CrF3 (R-3c): calculated and measured properties

Bulk modulus
- calculated, r2SCAN+rVV10: 51 GPa
- calculated, r2SCAN: 42 GPa
- calculated, r2SCAN+U: 44 GPa
- expt.: 29.2 GPa (high-pressure neutron powder diffraction)

Néel temperature
- calculated, r2SCAN+U: 23 K
- calculated, r2SCAN+U fit to orders, Monte Carlo: 23 K
- expt.: 69.8 K (VF3 type, canted antiferromagnet)

Curie-Weiss temperature
- calculated, r2SCAN+U fit to orders: -24 K
- calculated, r2SCAN+U: -24 K
- expt.: -125 K (rhombohedral)
- expt.: -124 K

Formation energy
- calculated, BEEF-vdW: -2.797 eV/atom
- calculated, SCAN: -3.182 eV/atom
- calculated, vdW-DF-cx: -2.67 eV/atom
- calculated, rVV10: -2.801 eV/atom
- calculated, r2SCANh: -3.21 eV/atom
- calculated, RPBE: -2.577 eV/atom
- calculated, LDA: -2.756 eV/atom
- calculated, r2SCAN+U+rVV10: -3.045 eV/atom
- calculated, r2SCAN: -3.105 eV/atom
- calculated, PBE0: -3.062 eV/atom
- calculated, HSE06: -3.054 eV/atom
- calculated, r2SCAN+D4: -3.13 eV/atom
- calculated, PBE: -2.645 eV/atom
- calculated, PBEsol: -2.61 eV/atom
- expt.: -266 kcal/mol, or -2.88 eV/atom (formation enthalpy, 298 K)

Lattice constant a
- calculated, RPBE: 5.252 Å
- calculated, HSE06: 5.071 Å
- calculated, PBE0: 5.111 Å
- calculated, LDA: 4.806 Å
- calculated, revPBE: 5.236 Å
- calculated, r2SCAN: 4.913 Å
- calculated, r2SCAN+U: 4.916 Å
- calculated, vdW-DF3-opt2: 4.904 Å
- calculated, B3LYP: 5.196 Å
- calculated, PBEsol: 4.931 Å
- calculated, PBE: 5.066 Å
- calculated, BEEF-vdW: 5.088 Å
- calculated, r2SCANh: 4.945 Å
- calculated, vdW-DF-cx: 4.892 Å
- expt.: 4.989 Å (VF3 type)
- expt.: 4.98 Å (trigonal)

Lattice constant c
- calculated, PBE: 13.34 Å
- calculated, HSE06: 13.19 Å
- calculated, vdW-DF2: 13.52 Å
- calculated, r2SCAN: 13.29 Å
- calculated, r2SCAN+D4: 13.26 Å
- calculated, HSEsol: 13.1 Å
- calculated, PBEsol: 13.2 Å
- calculated, revPBE: 13.4 Å
- calculated, PBE+U: 13.4 Å
- calculated, r2SCAN+U: 13.3 Å
- calculated, MS2: 13.24 Å
- calculated, PBE0: 13.19 Å
- calculated, LDA: 13.03 Å
- calculated, SCAN: 13.23 Å
- expt.: 13.214 Å (time-of-flight neutron powder diffraction)